First-principles data

[GGA-PBEsol] Li3Ag (Fm-3m), (110) surface, 4.5 Å film: mean distance to the nearest neighbour = 2.730 Å, distance between the film's outermost nuclei = 2.994 Å, shortest distance between two atoms = 2.714 Å
[GGA-PBE] (001)-oriented IrCoSi2 surface (P2_1), 13.9 Å slab: mean distance to the nearest neighbour = 2.364 Å, distance between the film's outermost nuclei = 12.20 Å, shortest distance between two atoms = 2.298 Å
[GGA-PBEsol] (001)-oriented Ir surface, 17.3 Å slab: surface energy = 3.4 J/m²
[GGA-PBE] CuRh2S4 (I4_1/amd) (remark: doubtful): density of states within about 0.4 eV of the Fermi level = 0.501 states/eV per atom
[GGA-PBEsol] cubic diamond (C), (111) facet, 6.2 Å thick hydrogen-passivated film: distance between the film's outermost nuclei other than H = 4.574 Å, shortest distance between two atoms other than H = 1.530 Å
[GGA-PBE] InN, (11-20) film, about 7 Å thick, with Sc for the outermost In: electron affinity = 2.1 eV
[SCAN] (10-10)-oriented hexagonal CdS surface, 18.2 Å slab: ionization potential = 6.2 eV [expt.: CdS (P63mc): ionisation energy = 7.21 eV]
[GGA-PBE] (010)-oriented TiSi surface (Cmmm), 14.6 Å slab: work function = 3.6 eV
[GGA-PBEsol] HfTiO4 (P21), (001) surface, 15.1 Å film: surface energy = 2.6 J/m²
[HSE06@PBE] (10-10)-oriented Rb2SnF6 surface (P-3m1), 16.1 Å slab: calculated band gap = 7.6 eV
[MS2] α-SnO (P4/nmm), sheet, 3 layers: ionization potential = 4.4 eV [expt.: SnO (P4/nmm): ionisation energy = 4.65 eV (film, p-type, measured in air, photoelectron spectroscopy in air)]
[PET-OMat-S (machine-learned potential)] NaInS2 (R-3m): bulk modulus = 47 GPa
[r²SCAN] HfZr2AlC4 (Pmmm): lattice constant a = 3.274 Å, lattice constant b = 4.612 Å, lattice constant c = 6.509 Å
[GGA-PBEsol] CSi3 (P-4m2), substitutional aluminum impurity at the silicon site (next to 4 Si), 1/24 substitution: lattice constant a = 3.360 Å, lattice constant c = 5.137 Å, mean distance from the doped site to its 4 nearest neighbours = 2.379 Å, change in volume per atom = -0.548 %
[r²SCAN] sinoite (Si2N2O), neutral hydrogen interstitial, simulation box of 40 atoms: net spin moment of the cell = 1 μB, largest spin moment on one atom = 0.725 μB
[LDA] akimotoite (MgSiO3) (R-3), (11-20) surface, 7.1 Å film: mean distance to the nearest neighbour = 1.754 Å, distance between the film's outermost nuclei = 6.620 Å, shortest distance between two atoms = 1.602 Å
[r²SCAN] Ti3S5Se, neutral Ti vacancy (next to 5 S and 1 Se) in a sheet, 27-atom cell (remark: doubtful: the average over energy may be far from the value at the Fermi level itself, and can even change the other way): density of states within about 0.4 eV of the Fermi level = 0.023 states/eV per atom
[r²SCAN] (10-10)-oriented wurtzite CuCl surface (P6_3mc), 9.9 Å slab (remark: doubtful: the cells may differ in a second way, such as a distortion that only some of them made, so their differences needn't come from the stated change): mean distance to the nearest neighbour = 2.262 Å, distance between the film's outermost nuclei = 7.845 Å, shortest distance between two atoms = 2.234 Å
[WC] K2WBr6 (Fm-3m) (remark: doubtful): density of states within about 0.4 eV of the Fermi level = 0.737 states/eV per atom
[HSE06@PBE] Al2TeSe, neutral tellurium vacancy defect in a sheet, simulation box of 36 atoms (remark: doubtful): ionization potential = 5.5 eV
[GGA-PBEsol] PbRu3O8 (C2/m): lattice constant a = 9.018 Å, lattice constant b = 6.450 Å, lattice constant c = 4.663 Å
[PBE+D3(BJ)] W3HfS8 (P-6m2), Sb substituting for W (site 2 of 2), 1 in 9: lattice constant a = 3.291 Å, lattice constant c = 24.04 Å, mean distance from the doped site to its 6 nearest neighbours = 2.623 Å, change in volume per atom = 2.936 %
[r²SCAN] (110)-oriented SrCu2Sb2 surface (P4/nmm), 6.8 Å slab: surface energy = 0.6 J/m²
[GGA-PBEsol] Nb2O5, neutral oxygen vacancy defect (site 1 of 5) in a sheet, simulation box of 28 atoms: electron affinity = 6.5 eV
[GGA-PBEsol] (11-20)-oriented Pb5Se4Te surface (R-3m), 8.7 Å slab: calculated band gap = 0.9 eV
[PBE+D3(BJ)] laitakarite (Bi4Se3), neutral bismuth vacancy defect (next to 3 Bi and 3 Se), +0.8% biaxial (0001) strain, 28-atom supercell, Bi-rich conditions: formation energy = 1.6 eV
[HSE] (010)-oriented Sb2SeTe2 surface (Pm), 14.7 Å slab: calculated band gap = 0.7 eV [expt.: bulk Sb2SeTe2 (alloy, R-3m): band gap = 0.24 eV (300 K, infrared transmission)]
[HSE06@PBE] (110)-oriented AgInTe2 chalcopyrite surface, 9.0 Å slab: calculated band gap = 1.8 eV [expt.: bulk AgInTe2 (chalcopyrite, I-42d): band gap = 0.97 eV (300 K)]
[GGA-PBE] (110)-oriented chalcopyrite CuGaSe2 surface (I-42d), 4.0 Å slab: electron affinity = 3.8 eV [expt.: CuGaSe2 (I-42d): electron affinity = 4 eV]
[GGA-PBEsol] Pd5PtGe3 (Amm2), (010) surface, 17.3 Å film: mean distance to the nearest neighbour = 2.489 Å, distance between the film's outermost nuclei = 15.61 Å, shortest distance between two atoms = 2.404 Å
[LDA] (11-20)-oriented NiSnAs2 surface (R3m), 6.0 Å slab (remark: doubtful: it includes the strain energy of another functional's geometry): surface energy = 0.7 J/m²
[r²SCAN] ZnWO4 (P2/c), P substituting for O (2-fold site), 1 in 16: substitution energy = 6.2 eV